compound  space group  system  theory  remark  result  expt.
Sc4Rh8Zn2CdGa  I4/mmm  -  r²SCAN  -  unit-cell parameter a 6.254 angstrom; c lattice constant 12.46 angstrom; crystal density 8.965 g/cc; avg. NN distance r_NN 2.677 angstrom  -
AgAlSiTe₄  I4̄  +0.8% uniaxial strain along [001]  HSE06  -  unit-cell parameter a 6.148 angstrom; c lattice constant 11.52 angstrom; crystal density 5.137 g/cc; avg. NN distance r_NN 2.585 angstrom; minimum first-shell coordination distance d_min of Ag 2.811 angstrom; distance from Ag to its farthest first-shell neighbor 2.811 angstrom  -
Ca2MgSbBi  Cmc21  -  PBEsol  -  unit-cell parameter a 4.690 angstrom; unit cell dimension b 17.49 angstrom; c lattice constant 7.186 angstrom; crystal density 4.905 g/cc; avg. NN distance r_NN 2.998 angstrom  -
wolframite indium tantalate  P2/c  -2% biaxial strain in the (010) plane  r²SCAN  -  unit-cell parameter a 4.752 angstrom; unit cell dimension b 5.937 angstrom; c lattice constant 5.075 angstrom; crystal density 8.346 g/cc; avg. NN distance r_NN 1.957 angstrom; minimum first-shell coordination distance d_min of In 2.119 angstrom  InTaO4 (wolframite, P2/c): a = 4.826, b = 5.775, c = 5.155 Å (powder XRD, on the paper's own axes)
fcc argon  Fm3̄m  at 6 GPa  r²SCAN+D3(BJ)  doubtful  unit-cell parameter a 4.593 angstrom; avg. NN distance r_NN 3.247 angstrom; minimum first-shell coordination distance d_min of Ar 3.247 angstrom; distance from Ar to its farthest first-shell neighbor 3.247 angstrom; relative volume change -34.77 %  Ar (fcc, Fm-3m) at ambient pressure: a = 5.31 Å (lower-temperature entry of two)
ZrSe3  P21/m  +2% biaxial strain in the (001) plane  r²SCAN+D3(BJ)  -  unit-cell parameter a 5.534 angstrom; unit cell dimension b 3.834 angstrom; c lattice constant 9.374 angstrom; crystal density 5.527 g/cc; avg. NN distance r_NN 2.543 angstrom; minimum first-shell coordination distance d_min of Zr 2.742 angstrom  ZrSe3 (monoclinic quasi-1D ZrSe3, P21/m): a = 5.415, b = 3.753 Å (300 K, powder XRD, on the paper's own axes)
Ta6O  C2/m  at 9 GPa  r²SCAN  -  unit-cell parameter a 9.289 angstrom; unit cell dimension b 11.13 angstrom; c lattice constant 5.051 angstrom; crystal density 16.59 g/cc; avg. NN distance r_NN 2.251 angstrom; minimum first-shell coordination distance d_min of O 2.166 angstrom  -
CS₁₄  R3̄m  at 4.5 GPa  r²SCAN+D3(BJ)  -  unit-cell parameter a 9.994 angstrom; c lattice constant 10.83 angstrom; crystal density 2.450 g/cc; avg. NN distance r_NN 1.946 angstrom; minimum first-shell coordination distance d_min of C 1.550 angstrom; distance from C to its farthest first-shell neighbor 1.550 angstrom  CS14 (R-3m) at ambient pressure: a = 10.668, c = 11.551 Å (diffraction)
Ru3Cu2Co2  C2/m  -  PBEsol  -  unit-cell parameter a 11.02 angstrom; unit cell dimension b 2.588 angstrom; c lattice constant 6.370 angstrom; crystal density 10.76 g/cc; avg. NN distance r_NN 2.503 angstrom; ∠(a, c) of the conventional cell 111.3 deg  -
CdAg₃  P6₃/mmc  -1.5% biaxial strain in the (0001) plane  r²SCAN  -  unit-cell parameter a 5.773 angstrom; c lattice constant 4.919 angstrom; crystal density 10.20 g/cc; avg. NN distance r_NN 2.871 angstrom; minimum first-shell coordination distance d_min of Ag 2.866 angstrom; distance from Ag to its farthest first-shell neighbor 2.977 angstrom  -
Cd2ZnS2Te  P3m1  +1.5% uniaxial strain along [1-100]  r²SCAN  -  unit-cell parameter a 4.224 angstrom; c lattice constant 10.43 angstrom; crystal density 5.020 g/cc; avg. NN distance r_NN 2.532 angstrom; minimum first-shell coordination distance d_min of S 2.486 angstrom; distance from S to its farthest first-shell neighbor 2.567 angstrom  -
Sc₂Si₄O₁₁  P1̄  -  r²SCAN+D3(BJ)  -  unit-cell parameter a 5.288 angstrom; unit cell dimension b 5.293 angstrom; c lattice constant 9.826 angstrom; crystal density 2.588 g/cc; avg. NN distance r_NN 1.665 angstrom; minimum first-shell coordination distance d_min of O 1.624 angstrom  -
In₄AlP₄As  R3m  +2% biaxial strain in the (11-20) plane  HSE06  -  unit-cell parameter a 4.187 angstrom; c lattice constant 51.78 angstrom; crystal density 4.414 g/cc; avg. NN distance r_NN 2.523 angstrom; minimum first-shell coordination distance d_min of In 2.556 angstrom; distance from In to its farthest first-shell neighbor 2.668 angstrom  -
FeAuSb₄  P2/m  -  r²SCAN  -  unit-cell parameter a 5.378 angstrom; unit cell dimension b 3.916 angstrom; c lattice constant 6.534 angstrom; crystal density 8.929 g/cc; avg. NN distance r_NN 2.540 angstrom; ∠(a, c) of the conventional cell 90.36 deg  -
Ge₅Si₂  R3m  at 3 GPa  r²SCAN  -  unit-cell parameter a 3.915 angstrom; c lattice constant 67.07 angstrom; crystal density 4.694 g/cc; avg. NN distance r_NN 2.385 angstrom; minimum first-shell coordination distance d_min of Ge 2.369 angstrom; distance from Ge to its farthest first-shell neighbor 2.429 angstrom  -
Ti₃Nb₂V₂N₇  R3m  at 20 GPa  r²SCAN  -  unit-cell parameter a 2.941 angstrom; c lattice constant 50.98 angstrom; crystal density 6.907 g/cc; avg. NN distance r_NN 2.067 angstrom; minimum first-shell coordination distance d_min of Nb 2.158 angstrom; distance from Nb to its farthest first-shell neighbor 2.174 angstrom  -